First-principles data

Task: estimate the DFT-PBE result for Ti₃C₂Ge MAX phase (+1.2% biaxial strain parallel to (0001)).
Answer: volume 12.6 Å³ per atom

Q: What does DFT-PBEsol give for orthorhombic HfGeZr₂S₈ [C222]?
A: The volume is 23.4 Å³ per atom.

Q: What does DFT-PBE give for monoclinic ZrSiO₄ [P2/c] (pressurized to 3 GPa)?
A: The volume is 11.3 Å³ per atom.
Experimentally, ZrSiO4 (I41/amd) at ambient pressure has a volume of 10.94 Å³/atom (diffraction).

Task: estimate the DFT (LDA) result for tetragonal Ba₂ScNbO₆ [P4/mmm].
Answer: volume 13.6 Å³ per atom

Q: What does DFT-PBEsol give for fcc Ru?
A: The volume is 13.4 Å³ per atom.
Experimentally, Ru (P63/mmc) has a volume of 13.57 Å³/atom (diffraction).

Q: What does PET-OMat-S (machine-learned potential) give for orthorhombic MoB₄ [Immm]?
A: The volume is 8.6 Å³ per atom.

Task: estimate the PET-OMAD-S+D3(BJ) (machine-learned potential) result for tetragonal Ba₂HfZrO₆ [P4/mmm] (pressurized to 12 GPa).
Answer: volume 13.3 Å³ per atom

Q: What does DFT-PBEsol give for rhombohedral HfZrCN [R3m] (-1.2% biaxial strain parallel to (101̄0))?
A: The volume is 11.8 Å³ per atom.

Q: What does DFT-PBEsol give for tetragonal Pb₂BiVO₆ [P4/mmm] (pressurized to 4 GPa) (remark: not the ground state)?
A: The volume is 13.6 Å³ per atom.
Measurements on Pb2BiVO6 (Pc) at ambient pressure find a volume of 16.36 Å³/atom (diffraction).

Q: What does DFT-PBE give for monoclinic Hf₄CoCu [C2/m] (+0.75% [010] uniaxial strain)?
A: The volume is 18.3 Å³ per atom.

Q: What does optB88-vdW give for trigonal HfTi₄Se₁₀ [P3̄m1] (+2.4% biaxial strain parallel to (0001))?
A: The volume is 23.8 Å³ per atom.

Task: estimate the DFT-PBE result for orthorhombic Sm₂Fe₃As₄ [Ibam].
Answer: volume 17.6 Å³ per atom

Q: What does DFT-PBEsol give for InNbO4 [P2/c]?
A: The volume is 12.0 Å³ per atom.
Measurements on it find a volume of 11.96 Å³/atom (diffraction).

Q: What does DFT-PBEsol give for trigonal GaAlN₂ [P3m1] (-1% biaxial strain parallel to (0001))?
A: The volume is 10.8 Å³ per atom.

Task: estimate the DFT-r2SCAN result for hexagonal AuCd [P6₃/mmc].
Answer: volume 22.3 Å³ per atom
Measurements on AuCd (Pm-3m) find a volume of 18.30 Å³/atom (diffraction).

Q: What does PET-OMAD-S (machine-learned potential) give for hexagonal NbTaN₂ [P6̄m2] (-0.5% biaxial strain parallel to (0001))?
A: The volume is 10.4 Å³ per atom.